Q: What does GGA-PBEsol give for zinc-blende MnN [F-43m] (+2% biaxial strain in the (110) plane)?
A: The density ρ is 6.135 g/cc, the mean nearest-neighbor separation is 1.818 Å, the shortest N–neighbor distance in the first coordination shell is 1.818 Å, the distance from nitrogen to the furthest atom in its first coordination sphere is 1.833 Å and the out-of-plane strain ε_⊥ for the (110) orientation is -3.604 %.

Task: estimate the GGA-PBEsol result for Y2Sc3InN6 [P3m1].
Answer: density ρ 5.690 g/cc, mean nearest-neighbor separation 2.295 Å, unit-cell edge length a 3.289 Å, c lattice constant 15.94 Å and In-site bond length averaged over the 6 nearest neighbours 2.330 Å

Task: estimate the GGA-PBE result for zinc-blende ZnTe.
Answer: density ρ 5.427 g/cc, mean nearest-neighbor separation 2.677 Å, unit-cell edge length a 6.181 Å and Zn-site bond length averaged over the 4 nearest neighbours 2.677 Å
Measurements on it find a density of 5.7 g/cm³ (300 K) and a = 6.09 Å (zincblende, 300 K).

Task: estimate the GGA-PBE result for HfNbO4 [P21/m].
Answer: density ρ 8.266 g/cc, mean nearest-neighbor separation 2.065 Å, unit-cell edge length a 5.362 Å, lattice parameter b 3.339 Å, c lattice constant 7.851 Å and conventional-cell β 106.5 °

Q: What does GGA-PBE give for orthorhombic NbTaC2 [No. 51]?
A: The density ρ is 9.364 g/cc, the mean nearest-neighbor separation is 2.137 Å, the unit-cell edge length a is 4.436 Å, the lattice parameter b is 3.709 Å, the c lattice constant is 6.421 Å and the C-site bond length averaged over the 4 nearest neighbours is 2.160 Å.

Q: What does GGA-PBE give for tetragonal TiPtRu3Si5 [No. 99]?
A: The density ρ is 8.466 g/cc, the mean nearest-neighbor separation is 2.566 Å, the unit-cell edge length a is 2.936 Å, the c lattice constant is 15.63 Å and the Ti-site bond length averaged over the 14 nearest neighbours is 2.879 Å.

Q: What does GGA-PBE give for beta-Si3N4 [No. 176]?
A: The density ρ is 3.129 g/cc, the mean nearest-neighbor separation is 1.745 Å, the unit-cell edge length a is 7.664 Å, the c lattice constant is 2.927 Å and the Si-site bond length averaged over the 4 nearest neighbours is 1.747 Å.
Experiment gives it a density of 3.2 g/cm³ (β, whisker) and a = 7.595, c = 2.902 Å (β, X-ray diffraction).

Q: What does PBE+D3(BJ) give for monoclinic Ta2ZrHfSe8 [No. 10]?
A: The density ρ is 7.778 g/cc, the mean nearest-neighbor separation is 2.631 Å, the unit-cell edge length a is 6.197 Å, the lattice parameter b is 3.581 Å, the c lattice constant is 12.15 Å and the conventional-cell β is 90.04 °.

Q: What does GGA-PBE give for monoclinic TiHfO4 [No. 8]?
A: The density ρ is 6.122 g/cc and the mean nearest-neighbor separation is 1.953 Å.
Measurements on TiHfO4 (Pbcn) find a density of 7.21 g/cm³.

Q: What does GGA-PBEsol give for tetragonal ZnMgSe2 [No. 115]?
A: The density ρ is 4.237 g/cc, the mean nearest-neighbor separation is 2.484 Å, the unit-cell edge length a is 4.080 Å, the c lattice constant is 5.829 Å and the Se-site bond length averaged over the 4 nearest neighbours is 2.508 Å.

Q: What does GGA-PBEsol give for orthorhombic TiNbSi4 [No. 38]?
A: The density ρ is 4.912 g/cc, the mean nearest-neighbor separation is 2.502 Å, the unit-cell edge length a is 3.578 Å, the lattice parameter b is 3.523 Å, the c lattice constant is 13.58 Å and the Nb-site bond length averaged over the 10 nearest neighbours is 2.697 Å.

Task: estimate the GGA-PBE result for trigonal InPd [No. 156].
Answer: density ρ 9.191 g/cc, mean nearest-neighbor separation 2.718 Å, unit-cell edge length a 3.267 Å, c lattice constant 8.651 Å and Pd-site bond length averaged over the 12 nearest neighbours 3.017 Å

Task: estimate the GGA-PBE result for monoclinic MnCo [No. 12].
Answer: density ρ 8.293 g/cc, mean nearest-neighbor separation 2.444 Å, unit-cell edge length a 9.065 Å, lattice parameter b 2.800 Å, c lattice constant 8.080 Å and conventional-cell β 117.2 °

Q: What does DFT-LDA give for cubic AlSb (-3% (001) biaxial strain)?
A: The density ρ is 4.428 g/cc, the mean nearest-neighbor separation is 2.628 Å, the shortest Sb–neighbor distance in the first coordination shell is 2.628 Å, the distance from antimony to the furthest atom in its first coordination sphere is 2.628 Å and the out-of-plane strain ε_⊥ for the (001) orientation is 2.972 %.
In experiments on unstrained AlSb (F-43m), the density is 4218 kg/m³ (298 K).

Task: estimate the GGA-PBE result for monoclinic Al2YScN4 [No. 6].
Answer: density ρ 3.753 g/cc, mean nearest-neighbor separation 1.967 Å, unit-cell edge length a 5.354 Å, lattice parameter b 3.409 Å, c lattice constant 5.913 Å and conventional-cell β 90.15 °

Task: estimate the GGA-PBE result for TiSn3O8 [I-42m].
Answer: density ρ 6.415 g/cc, mean nearest-neighbor separation 1.978 Å, unit-cell edge length a 5.024 Å, c lattice constant 10.91 Å and average first-shell bond length around the Sn site 2.137 Å

Task: estimate the GGA-PBEsol result for orthorhombic NiGe [Pnma].
Answer: density ρ 8.312 g/cc, mean nearest-neighbor separation 2.324 Å, unit-cell edge length a 5.321 Å, lattice parameter b 3.439 Å, c lattice constant 5.735 Å and Ni-site bond length averaged over the 10 nearest neighbours 2.547 Å
As measured, it has a = 5.4, b = 3.45, c = 5.85 Å (powder, X-ray diffraction, on the paper's own axes).

Task: estimate the r2SCAN meta-GGA result for cubic InAl3As4 [No. 215].
Answer: density ρ 4.260 g/cc, mean nearest-neighbor separation 2.487 Å, unit-cell edge length a 5.780 Å and Al-site bond length averaged over the 4 nearest neighbours 2.470 Å

Task: estimate the r2SCAN meta-GGA result for tetragonal NbTiSr2O6 [No. 123].
Answer: density ρ 5.425 g/cc, mean nearest-neighbor separation 2.135 Å, unit-cell edge length a 3.982 Å, c lattice constant 7.954 Å and Ti-site bond length averaged over the 6 nearest neighbours 1.986 Å

Task: estimate the GGA-PBE result for tetragonal Nb2S5 [No. 139].
Answer: density ρ 2.376 g/cc, mean nearest-neighbor separation 2.334 Å, unit-cell edge length a 6.493 Å, c lattice constant 11.47 Å and S-site bond length averaged over the 2 nearest neighbours 2.352 Å

Q: What does GGA-PBE give for hexagonal SrBaGe2S6 [No. 187]?
A: The density ρ is 3.964 g/cc, the mean nearest-neighbor separation is 2.607 Å, the unit-cell edge length a is 6.738 Å, the c lattice constant is 5.994 Å and the Ge-site bond length averaged over the 6 nearest neighbours is 2.417 Å.

Task: estimate the GGA-PBE result for Sn [Cmce].
Answer: density ρ 7.048 g/cc, mean nearest-neighbor separation 3.247 Å, unit-cell edge length a 10.42 Å, lattice parameter b 6.641 Å, c lattice constant 6.468 Å and average first-shell bond length around the Sn site 3.348 Å
Experiment gives Sn (white tin (tetragonal), I41/amd) a density of 7.31 g/cm³.

Q: What does GGA-PBEsol give for rhombohedral ZrGa2SrO6 [No. 155]?
A: The density ρ is 6.209 g/cc, the mean nearest-neighbor separation is 2.012 Å, the unit-cell edge length a is 5.427 Å, the c lattice constant is 13.03 Å and the Ga-site bond length averaged over the 6 nearest neighbours is 1.980 Å.

Task: estimate the GGA-PBEsol result for cubic MoCaO3.
Answer: density ρ 5.109 g/cc, mean nearest-neighbor separation 2.117 Å, unit-cell edge length a 3.911 Å and Ca-site bond length averaged over the 12 nearest neighbours 2.765 Å
Experimentally, MoCaO3 (perovskite type, Pnma) has a density of 5.171 g/cm³ (X-ray cell volume).